Calculated properties

We ran DFT (r2SCAN) on Ir2Ni [Immm, no. 71] and found that its lattice constant a is 2.708 Å, its lattice parameter b is 3.694 Å, its lattice parameter c is 7.861 Å, its mass per unit volume is 18.71 g/cm³ and its mean distance to the closest neighbouring atom is 2.609 Å.

We ran DFT (r2SCAN) on ordered SrS0.2Se0.8 [I4/mmm, no. 139] (at 3 GPa) and found that its lattice constant a is 4.323 Å, its lattice parameter c is 30.54 Å, its mass per unit volume is 4.574 g/cm³, its mean distance to the closest neighbouring atom is 3.029 Å, its minimum distance from S to its nearest neighbors is 2.988 Å and its largest S–ligand distance in the first coordination shell is 3.057 Å.

We ran DFT (r2SCAN) on BaMgAl [I4/mmm] and found that its lattice constant a is 4.870 Å, its lattice parameter c is 16.21 Å, its mass per unit volume is 3.259 g/cm³, its mean distance to the closest neighbouring atom is 3.147 Å, its minimum distance from Ba to its nearest neighbors is 3.668 Å and its largest Ba–ligand distance in the first coordination shell is 4.242 Å.

We ran r2SCAN+D3(BJ) on SO2Cl2 [Fdd2] (at 2 GPa) and found that its lattice constant a is 9.603 Å, its lattice parameter b is 13.84 Å, its mass per unit volume is 2.412 g/cm³, its mean distance to the closest neighbouring atom is 1.653 Å, its minimum distance from Cl to its nearest neighbors is 2.000 Å and its largest Cl–ligand distance in the first coordination shell is 2.000 Å.

When Cs4AgI3 [Cmmm] (at 2 GPa) is calculated with DFT (r2SCAN), the lattice constant a is 10.46 Å, the lattice parameter b is 14.72 Å, the lattice parameter c is 5.179 Å, the mass per unit volume is 4.249 g/cm³, the mean distance to the closest neighbouring atom is 3.650 Å and the minimum distance from Ag to its nearest neighbors is 3.617 Å.

We ran DFT (r2SCAN) on CaAg2Si2 [I4/mmm, no. 139] and found that its lattice constant a is 4.252 Å, its lattice parameter c is 10.54 Å, its mass per unit volume is 5.439 g/cm³ and its mean distance to the closest neighbouring atom is 2.594 Å.

We ran r2SCAN+D3(BJ) on SiP [R-3m, no. 166] and found that its lattice constant a is 3.520 Å, its lattice parameter c is 22.65 Å, its mass per unit volume is 2.421 g/cm³, its mean distance to the closest neighbouring atom is 2.259 Å and its average distance between Si and its 4 nearest neighbours is 2.276 Å. In the lab, SiP (Cmc21) shows a density of 2.4 g/cm³ (powder).

We ran r2SCAN+D3(BJ) on P [Amm2, no. 38] (-2% biaxial strain in the (001) plane) and found that its lattice constant a is 3.176 Å, its lattice parameter b is 9.740 Å, its lattice parameter c is 7.968 Å, its mass per unit volume is 2.504 g/cm³, its mean distance to the closest neighbouring atom is 2.152 Å and its minimum distance from P to its nearest neighbors is 2.118 Å. Experimentally, unstrained P (cubic) has a density of 1.83 g/cm³.

We ran DFT (r2SCAN) on Ba5SSe4 [Immm] (+0.8% uniaxial strain along [010]) and found that its lattice constant a is 4.661 Å, its lattice parameter b is 6.660 Å, its lattice parameter c is 23.32 Å, its mass per unit volume is 4.746 g/cm³, its mean distance to the closest neighbouring atom is 3.283 Å and its minimum distance from S to its nearest neighbors is 3.238 Å.

We ran DFT (r2SCAN) on 2H-AgAlO2 and found that its lattice constant a is 2.879 Å, its lattice parameter c is 12.25 Å, its mass per unit volume is 6.298 g/cm³, its mean distance to the closest neighbouring atom is 1.965 Å, its minimum distance from Al to its nearest neighbors is 1.916 Å and its largest Al–ligand distance in the first coordination shell is 1.916 Å. Experiment gives it a = 2.896, c = 12.219 Å (diffraction).

We ran DFT (r2SCAN) on YWN3 [Pm, no. 6] (+2.4% biaxial strain in the (001) plane) and found that its lattice constant a is 4.147 Å, its lattice parameter b is 3.710 Å, its lattice parameter c is 5.483 Å, its mass per unit volume is 6.647 g/cm³, its mean distance to the closest neighbouring atom is 1.954 Å and its minimum distance from Y to its nearest neighbors is 2.294 Å.

We ran DFT (r2SCAN) on TeO3 [R-3c, no. 167] (-3% biaxial strain in the (11-20) plane) and found that its lattice constant a is 4.847 Å, its lattice parameter c is 12.69 Å, its mass per unit volume is 6.646 g/cm³, its mean distance to the closest neighbouring atom is 1.896 Å, its minimum distance from O to its nearest neighbors is 1.888 Å and its largest O–ligand distance in the first coordination shell is 1.914 Å. In the lab, unstrained TeO3 (R-3c) shows a = 4.896, c = 13.022 Å (diffraction) and a density of 5.07 g/cm³.

We ran DFT (r2SCAN) on TiPdNiGa [F-43m, no. 216] and found that its lattice constant a is 6.037 Å, its mass per unit volume is 8.532 g/cm³ and its mean distance to the closest neighbouring atom is 2.614 Å.

We ran DFT (r2SCAN) on ordered Ga0.5Al0.5As0.5Sb0.5 [Pmm2, no. 25] and found that its lattice constant a is 4.184 Å, its lattice parameter b is 4.189 Å, its lattice parameter c is 5.917 Å, its mass per unit volume is 4.698 g/cm³, its mean distance to the closest neighbouring atom is 2.529 Å and its minimum distance from Ga to its nearest neighbors is 2.509 Å.

We ran DFT (r2SCAN) on ferroelectric LiNbO3 [R3c] (-1% biaxial strain in the (0001) plane) and found that its lattice constant a is 5.086 Å, its lattice parameter c is 13.97 Å, its mass per unit volume is 4.708 g/cm³, its mean distance to the closest neighbouring atom is 1.905 Å, its minimum distance from O to its nearest neighbors is 1.876 Å and its largest O–ligand distance in the first coordination shell is 2.227 Å. Experimentally, unstrained LiNbO3 (point group 3m, R3c) has a density of 4.7 g/cm³ (single crystal). Experimentally, unstrained LiNbO3 (trigonal, R3c) has a = 5.148 Å (single crystal).

We ran DFT (r2SCAN) on Rb2HfCl2I4 [C2/m, no. 12] and found that its lattice constant a is 13.04 Å, its lattice parameter b is 8.189 Å, its lattice parameter c is 6.591 Å, its mass per unit volume is 4.434 g/cm³, its mean distance to the closest neighbouring atom is 2.858 Å and its conventional unit cell angle β is 98.98 deg.

We ran DFT (r2SCAN) on ordered Ga0.2Al0.8As [R3m, no. 160] and found that its lattice constant a is 4.014 Å, its lattice parameter c is 49.15 Å, its mass per unit volume is 4.012 g/cm³ and its mean distance to the closest neighbouring atom is 2.457 Å.

We ran r2SCAN+rVV10 on 3R graphite (C) (at 3 GPa) and found that its lattice constant a is 2.452 Å, its lattice parameter c is 9.464 Å, its mass per unit volume is 2.429 g/cm³, its mean distance to the closest neighbouring atom is 1.415 Å, its minimum distance from C to its nearest neighbors is 1.415 Å and its largest C–ligand distance in the first coordination shell is 1.415 Å. In the lab, C (graphite β, rhombohedral, R-3m) at ambient pressure shows a = 2.461, c = 10.064 Å (298 K). In the lab, C (phase not stated) at ambient pressure shows a density of 2.25 g/cm³.

When ordered Cd0.25Zn0.75Se [P-4m2, no. 115] is calculated with hybrid DFT (HSE06), the lattice constant a is 4.097 Å, the lattice parameter c is 11.69 Å, the mass per unit volume is 5.285 g/cm³ and the mean distance to the closest neighbouring atom is 2.497 Å.

We ran DFT (r2SCAN) on Pd2B [Pnnm, no. 58] (-1% uniaxial strain along [001]) and found that its lattice constant a is 4.725 Å, its lattice parameter b is 5.156 Å, its lattice parameter c is 3.115 Å, its mass per unit volume is 9.789 g/cm³, its mean distance to the closest neighbouring atom is 2.104 Å and its minimum distance from Pd to its nearest neighbors is 2.104 Å. Measurements on Pd2B (Pnnm) find a = 4.692, b = 5.127, c = 3.11 Å (diffraction, on the paper's own axes). Measurements on unstrained Pd2B (anti-CaCl2 type, Pnnm) find a density of 9.93 g/cm³ (calculated from lattice constants, X-ray).

When Ti8Mo2NiPt [I4/mmm, no. 139] is calculated with DFT-PBEsol, the lattice constant a is 4.412 Å, the lattice parameter c is 18.82 Å, the mass per unit volume is 7.510 g/cm³, the mean distance to the closest neighbouring atom is 2.668 Å, the minimum distance from Ti to its nearest neighbors is 2.666 Å and the largest Ti–ligand distance in the first coordination shell is 3.209 Å.

We ran DFT-PBEsol on Co3Al [I4/mmm, no. 139] and found that its lattice constant a is 3.955 Å, its lattice parameter c is 5.614 Å, its mass per unit volume is 7.707 g/cm³, its mean distance to the closest neighbouring atom is 2.425 Å and its average distance between Al and its 8 nearest neighbours is 2.425 Å.

When Sr2HfS4 [Pbam, no. 55] (+1% uniaxial strain along [010]) is calculated with DFT (r2SCAN), the lattice constant a is 7.311 Å, the lattice parameter b is 12.06 Å, the lattice parameter c is 3.982 Å, the mass per unit volume is 4.559 g/cm³, the mean distance to the closest neighbouring atom is 2.661 Å and the minimum distance from S to its nearest neighbors is 2.511 Å.

We ran DFT (r2SCAN) on Na2LiTlI4 [Cmmm, no. 65] (+1% biaxial strain in the (010) plane) and found that its lattice constant a is 9.435 Å, its lattice parameter b is 12.97 Å, its lattice parameter c is 4.588 Å, its mass per unit volume is 4.524 g/cm³, its mean distance to the closest neighbouring atom is 3.162 Å and its minimum distance from Tl to its nearest neighbors is 3.445 Å.

We ran hybrid DFT (HSE06) on Cd2AsI [I-42d, no. 122] (at 3 GPa) and found that its lattice constant a is 6.305 Å, its lattice parameter c is 12.77 Å, its mass per unit volume is 5.582 g/cm³, its mean distance to the closest neighbouring atom is 2.644 Å, its minimum distance from I to its nearest neighbors is 3.003 Å and its largest I–ligand distance in the first coordination shell is 3.003 Å.

When Rb2CaCl2I2 [I4/mmm, no. 139] is calculated with hybrid DFT (HSE06), the lattice constant a is 5.407 Å, the lattice parameter c is 18.81 Å, the mass per unit volume is 3.236 g/cm³, the mean distance to the closest neighbouring atom is 3.110 Å and the average distance between Cl and its 2 nearest neighbours is 2.703 Å.

We ran hybrid DFT (HSE06) on Ga2AlB3N2P4 [Cm, no. 8] (+1.5% biaxial strain in the (001) plane) and found that its lattice constant a is 17.67 Å, its lattice parameter b is 3.345 Å, its lattice parameter c is 5.770 Å, its mass per unit volume is 3.634 g/cm³, its mean distance to the closest neighbouring atom is 1.878 Å and its minimum distance from Al to its nearest neighbors is 2.214 Å.

We ran hybrid DFT (HSE06) on K3Cu3P2 [R-3m, no. 166] and found that its lattice constant a is 5.760 Å, its lattice parameter c is 19.96 Å, its mass per unit volume is 3.213 g/cm³, its mean distance to the closest neighbouring atom is 2.684 Å, its minimum distance from K to its nearest neighbors is 3.285 Å and its largest K–ligand distance in the first coordination shell is 3.785 Å. Experiment gives it a = 5.72, c = 19.93 Å (diffraction).

We ran DFT (r2SCAN) on rock-salt GaTe [Fm-3m] and found that its lattice constant a is 5.860 Å, its mass per unit volume is 6.512 g/cm³, its mean distance to the closest neighbouring atom is 2.930 Å, its minimum distance from Ga to its nearest neighbors is 2.930 Å and its largest Ga–ligand distance in the first coordination shell is 2.930 Å. Experimentally, GaTe (monoclinic, C2/m) has a density of 5.44 g/cm³.

We ran DFT (r2SCAN) on La3YS4 [Cmmm, no. 65] and found that its lattice constant a is 8.242 Å, its lattice parameter b is 11.60 Å, its lattice parameter c is 4.084 Å, its mass per unit volume is 5.391 g/cm³ and its mean distance to the closest neighbouring atom is 2.856 Å.

We ran hybrid DFT (HSE06) on ZnIn2Se4 [P-42m, no. 111] (-2% biaxial strain in the (001) plane) and found that its lattice constant a is 5.692 Å, its lattice parameter c is 5.856 Å, its mass per unit volume is 5.347 g/cm³, its mean distance to the closest neighbouring atom is 2.516 Å, its minimum distance from In to its nearest neighbors is 2.592 Å and its largest In–ligand distance in the first coordination shell is 2.592 Å. Experiment gives unstrained ZnIn2Se4 (defect chalcopyrite, I-4) a density of 5.44 g/cm³.

When AgCu2SbTe4 [I-42m, no. 121] is calculated with DFT (r2SCAN), the lattice constant a is 6.220 Å, the lattice parameter c is 12.22 Å, the mass per unit volume is 6.091 g/cm³, the mean distance to the closest neighbouring atom is 2.625 Å, the minimum distance from Te to its nearest neighbors is 2.567 Å and the largest Te–ligand distance in the first coordination shell is 2.819 Å.